First-principles data

formula & space group & theory & average volume per atom [Å^3/atom] & experiment \\
\hline
orthorhombic Zn2PtO4 & Cmm2 & HSE & 11.2 & - \\
orthorhombic PtSi2 & Cmce & r²SCAN & 15.5 & - \\
monoclinic CdAlSiP3 & P2_1 & r2SCAN+rVV10 & 20.8 & - \\
rhombohedral CsHf2Te3Se & R-3m & r2SCAN+rVV10 & 36.7 & - \\
PbSn3O8 & C2/c & r2SCAN+rVV10 & 12.2 & - \\
trigonal Ni2GeTe & P3m1 & r²SCAN & 16.6 & - \\
orthorhombic BeSiAs2 & Pca2_1 & HSE & 18.8 & - \\
trigonal Ru3Zn & P-3m1 & r²SCAN & 13.6 & - \\
triclinic Na3GaO2(O2) & P-1 & r²SCAN & 13.6 & - \\
orthorhombic NiCu2 & Immm & r²SCAN & 11.0 & - \\
tetragonal Cs2CaGeO4 & I-4 & r²SCAN & 20.5 & - \\
KSbO3-type La3Ir3O11 & - & r²SCAN & 12.6 & volume 12.60 Å³/atom (diffraction) \\
orthorhombic PbO & Cmcm & HSE06+D3 & 21.6 & PbO (P4/nmm): volume 19.63 Å³/atom (78 K, diffraction) \\
hexagonal GaTaTe2 & P-6m2 & r²SCAN & 24.6 & - \\
ZnNi2O3(O2) & C2/m & r²SCAN & 10.6 & - \\
cubic NaPd2 & Fd-3m & r²SCAN & 17.7 & - \\
Sr2CaWO6 & P21/c & HSE & 13.8 & volume 13.84 Å³/atom (293 K, diffraction) \\
rhombohedral RbYO2 & R-3m & r2SCAN+rVV10 & 16.9 & - \\
orthorhombic CuHgPS4 & Pna2_1 & r²SCAN & 21.4 & - \\
orthorhombic Pd8Au7In3 & Cmmm & vdW-DF-cx & 16.4 & - \\
monoclinic Sr15Ag4O24 & P2 & r²SCAN & 15.3 & - \\
Hf7Ti2Bi6 & P-3c1 & r²SCAN & 26.2 & - \\
orthorhombic Be2GeSiAs4 & P222_1 & r2SCAN+rVV10 & 19.2 & - \\
tetragonal ZrAl2 & I4_1/amd & r²SCAN & 17.9 & - \\
orthorhombic BeThN2 & Pnma & r2SCANh & 12.8 & - \\
tetragonal W2Cu & I4/mcm & r²SCAN & 14.4 & - \\
Rb2HgH4 & Fddd & r²SCAN & 21.9 & - \\
tetragonal Hg2SnSe4 & I-4 & r2SCAN+rVV10 & 28.2 & volume 27.55 Å³/atom (diffraction) \\
monoclinic YBiMgSiO6 & Pc & r²SCAN & 10.7 & - \\
tetragonal Zr2MnGe2 & P4/mbm & r²SCAN & 18.0 & - \\
orthorhombic Lu2Y3Ge5 & Cmcm & r²SCAN & 22.0 & - \\
monoclinic CrTe16S7O56 & Pm & r2SCAN+rVV10 & 14.3 & - \\